Calculated properties

## manganese neptunium fluoride MnNpF₆ (R3̄, No. 148)
r²SCAN+U results
density: 4.86 g/cm³

## strontium gold silicide SrAuSi (P6̄m2, No. 187)
DFT (r2SCAN) results
calculated band gap E_g: 0.0 eV

## lanthanum fluoride LaF₃ (Pmmn, No. 59)
hybrid DFT (HSE06) results
E_form: -4.2 eV per atom
measured: LaF3 (P-3c1): formation enthalpy = -1700 kJ/mol (298.15 K, fluorine bomb calorimetry)

## Na3LaBr6 (P-31c)
r²SCAN+rVV10 results
E_form: -1.9 eV per atom

## potassium ytterbium oxide KYbO₂ (R3̄m, No. 166)
DFT (r2SCAN) results
density: 6.59 g/cm³
energy relative to the most stable decomposition products: -171 meV atom⁻¹
cohesive energy of the solid: 4.92 eV per atom
measured: density = 6.54 g/cm³ (α-NaFeO2 type, powder, directly measured, not X-ray density)

## CNSCl (P2₁, No. 4)
r²SCAN+D4 results
density: 1.84 g/cm³
energy relative to the most stable decomposition products: 456 meV atom⁻¹

## sodium niobium oxide NaNbO₃ (Cmcm, No. 63)
DFT-PBE results
mean atomic volume: 12 A^3/atom
measured: NaNbO3 (Pbcm): volume = 11.89 Å³/atom (diffraction)

## antiperovskite Ni₃CdC
DFT (r2SCAN) results
net magnetization: 0.0 Bohr magnetons per atom

## lead osmium bromide Pb₂OsBr₆ (P2₁/c, No. 14)
r²SCAN+rVV10 results
net magnetization: 0.0 Bohr magnetons per atom

## iron boride FeB (I4₁/amd, No. 141)
DFT-PBE results
G: 163.2 GPa
Young modulus: 411 GPa
measured: FeB (Pnma): Young's modulus = 343.23 GPa (293 K)

## lead selenide PbSe (I4/m, No. 87)
r²SCAN+rVV10 results
E_form: -0.5 eV per atom
measured: PbSe (cubic, Fm-3m): formation enthalpy = -103 kJ/mol

## thallium cobalt chloride TlCoCl₃ (P6₃/mmc, No. 194)
r²SCAN+rVV10 results
E_form: -1.1 eV per atom

## MnSe (Cc)
DFT (r2SCAN) results
net magnetization: 0.8 Bohr magnetons per atom

## rubidium cobalt chloride RbCoCl₃ (P6₃/mmc, No. 194)
r²SCAN+rVV10 results
density: 3.42 g/cm³
energy relative to the most stable decomposition products: -22 meV atom⁻¹
cohesive energy of the solid: 3.56 eV per atom

## Zn₄SbPI₂ (I4̄, No. 82)
HSEsol results
calculated E_g^dir: 2.26 eV
calculated energy gap including spin-orbit interaction: 2.04 eV
density: 5.01 g/cm³
energy relative to the most stable decomposition products: 23 meV atom⁻¹

## Sb₂C₄O₃ (P3̄, No. 147)
r²SCAN+rVV10 results
net magnetization: 0.0 Bohr magnetons per atom